With r²SCAN, we obtain for CdO (Fm-3m) (+1% biaxial strain in the (001) plane) a calculated E_gap of 0.00 eV. As measured, unstrained CdO (rocksalt, Fm-3m) has a band gap of 0.84 eV (300 K, indirect).

With r²SCAN, we obtain for Ag3PS4 (I-42m) (-1% biaxial strain in the (001) plane) a calculated E_gap of 1.42 eV. As measured, unstrained Ag3PS4 (Pmn21) has an optical gap of 2.43 eV (at room temperature, by diffuse reflectance).

With GGA-PBEsol, we obtain for Cs2VI5Br (I4mm) (remark: doubtful: it relaxed to a cell whose proportions differ from the given one's by over 8%) a magnetization M of 0.11 μB/atom.

Calculations on CaNiSn (P4/nmm) (-2% uniaxial strain along [001]) with r²SCAN yield an average lateral strain of 0.481 %.

With PET-OMat-S (machine-learned potential), we obtain for Ba₂AgTl₄Al₃ intermetallic (P-4m2, No. 115) (remark: without LO-TO splitting) a highest-frequency Γ mode without LO–TO splitting of 226 cm⁻¹.

Calculations on Mn₅Ir₄ intermetallic (I4/mmm, No. 139) (at 3 GPa) with vdW-DF-cx (remark: not the ground state; doubtful) yield a magnetization M of 0.77 μB/atom.

Calculations on Au2ZnGa3 (P42/mcm) with r²SCAN+SOC yield a N(E) within ~0.4 eV of E_F of 0.339 states/eV per atom.

With HSE, we obtain for Gd₂Ni₂In intermetallic (P4/mbm, No. 127) a ΔH_f of -0.47 eV/atom.

Calculations on strontium magnesium lithium arsenide (Sr₃Mg₂Li₂As₄) (P-3m1, No. 164) with r²SCAN0 yield a calculated E_gap of 2.64 eV.

Calculations on WSSe (Pm, No. 6) (uniaxial strain ∥ [001]: +2.25%, transverse dimensions constant) with r²SCAN+D3(BJ) yield a calculated E_gap of 1.14 eV. When WSSe (P3m1) is measured, the optical gap is 1.89 eV (film, 1 layer, 4 K, reflectance contrast and photoluminescence).

With optB86b-vdW, we obtain for URuIn₅ intermetallic (P4/mmm, No. 123) (remark: not the ground state) a N(E) within ~0.2 eV of E_F of 1.043 states/eV per atom, a spin polarization ratio near the Fermi energy of 44.69 % and a highest spin moment of any atom of 2.124 μ_B.

Calculations on orthorhombic silver aluminate ((001) biaxial strain, ε = -0.5%) with r²SCAN yield a strong-absorption edge at α = 10 × 10⁴ cm⁻¹ of 4.132 eV, a power reflection coefficient at 589 nm of 11.44 %, an index of refraction at 589 nm of 2.015, an extinction coefficient k at 589 nm of 0.102, an index of refraction at 193 nm of 2.084 and an extinction coefficient k at 193 nm of 0.547.

Calculations on scandium molybdenum oxide (Sc₆MoO₁₂) (R-3, No. 148) with PET-OMAD-S (machine-learned potential) yield a K_0 of 169 GPa.

Calculations on pyrite-type GeN₂ (uniaxial strain ∥ [111]: -3%, transverse dimensions constant) with HSE yield a calculated lowest direct band-gap energy E_dir of 4.962 eV, a median optical transition energy of 10.74 eV, an energy difference ΔE with respect to the unstrained lattice of 17.05 meV/atom and a uniaxial normal stress (compression negative) of -21.51 GPa.

With r²SCAN, we obtain for MnNi₇ intermetallic (R-3m, No. 166) a N(E) within ~0.4 eV of E_F of 1.058 states/eV per atom, a spin polarization ratio near the Fermi energy of -63.75 % and a highest spin moment of any atom of 3.818 μ_B.

Calculations on VSn2 (P6422) (on the lattice of NbSn2) with GGA-PBEsol yield a calculated E_gap of 0.00 eV.

With PBEsol+D3, we obtain for indium sulfide (Cc, No. 9) (uniaxial strain ∥ [010]: -4.5%, transverse dimensions constant) a calculated lowest direct band-gap energy E_dir of 1.743 eV. When unstrained In2S3 (β, I41/amd) is measured, the smallest direct gap is 2.03 eV (300 K, optical).

With HSE06+BSE, we obtain for kyanite (Al2SiO5) (P-1) (-3.6% biaxial strain in the (100) plane, other dimensions held) a n(589 nm) with excitonic effects of 1.744. In experiments on unstrained Al2SiO5 (kyanite, P-1), the refractive index is 1.72 (at 589 nm).

With vdW-DF2, we obtain for SiC₂N₄ (Pn-3m, No. 224) ((001) biaxial strain, ε = +3%) a cell volume per atom of 21.0 Å^3/atom.

With HSE, we obtain for Tl₂SbBi (P-4m2, No. 115) a calculated E_gap of 0.00 eV.

With HSE, we obtain for lanthanum indium nitride (La₆In₂N) (Fm-3m, No. 225) a N(E) within ~0.2 eV of E_F of 0.605 states/eV per atom.

With PET-OMat-S (machine-learned potential), we obtain for uranium iron silicide (UFe₅Si₃) (P4/mmm, No. 123) a K_0 of 181 GPa.

Calculations on strontium gold tin selenide (SrAu₂SnSe₄) (I222, No. 23) (at 4 GPa) with HSE yield a calculated E_gap of 0.85 eV.

With rMS-RPBEl, we obtain for calcium nickel silicide (CaNi₃Si₂) (P6/mmm, No. 191) a cell volume per atom of 14.0 Å^3/atom.